crystal & space group & case & theory & remark & result & experiment \\
\hline
AuCu3-type YIn3 & Pm-3m & - & PBE & - & mean atomic volume 25.2 Å³/atom & volume = 24.33 Å³/atom (diffraction) \\
CuNi2Co & P-6m2, #187 & - & r2SCAN & - & magnetization M 0.83 μB per atom & - \\
Re2YSiC & Cmcm, #63 & at 8 GPa & MACE-MPA-0 (machine-learned potential) & doubtful: it relaxed to a cell whose proportions differ from the given one's by over 8% & mean atomic volume 15.0 Å³/atom & - \\
MgO & Fm-3m & - & HSE06 & - & computed electronic band gap 6.20 eV & band gap = 7.7 eV (approximate) \\
Zr2PbBaO6 & Fm-3m, #225 & - & PBEsol & - & minimum optical phonon frequency ω_min at the Γ point (imaginary modes negative) -147.4 cm⁻¹; mean electronic dielectric constant ε∞ 5.955; direction-averaged n(0) 2.440; birefringence n∥ − n⊥ relative to the optic axis 0.000 & - \\
MoSSe & - & 2D sheet, in-plane εxx = εyy = +1% & GFN1-xTB (tight binding) & - & minimum optical phonon frequency ω_min at the Γ point (imaginary modes negative) 99.92 cm⁻¹ & - \\
ordered Ba0.5Sr0.5Cu2O2 & I-4m2, #119 & - & MACE-MPA-0+D3(BJ) (machine-learned potential) & - & mean atomic volume 15.5 Å³/atom & - \\
MnP-type nickel monosilicide & - & - & WC & - & D(E) averaged from about 0.2 eV below to about 0.2 eV above EF 0.286 states/eV per atom & - \\
HfY2GeO7 & Cm, #8 & uniaxial strain ∥ [010]: +1.6%, transverse dimensions constant & PBEsol & - & computed Eg (direct) 4.305 eV & - \\
Li3N & P6/mmm & +1% uniaxial strain along [0001], other dimensions held & PBEsol & - & mean nearest-neighbour distance 2.014 Å; shortest N–X distance (X in the first shell) 1.944 Å; longest N–neighbour distance in the first coordination sphere 2.084 Å & - \\
Co2Fe2N & P4/mmm, #123 & -1.6% equibiaxial strain in (001) & LDA & - & magnetization M 1.40 μB per atom & - \\
ordered Cu3Sn0.5Si0.5 & Pmm2, #25 & +2.4% uniaxial strain parallel to [010] & PBEsol & - & unit-cell parameter a 4.107 Å; unit cell dimension b 5.603 Å; cell parameter along the c axis 4.462 Å; mass density 8.538 g cm⁻³; mean nearest-neighbour distance 2.534 Å; shortest Cu–X distance (X in the first shell) 2.505 Å & - \\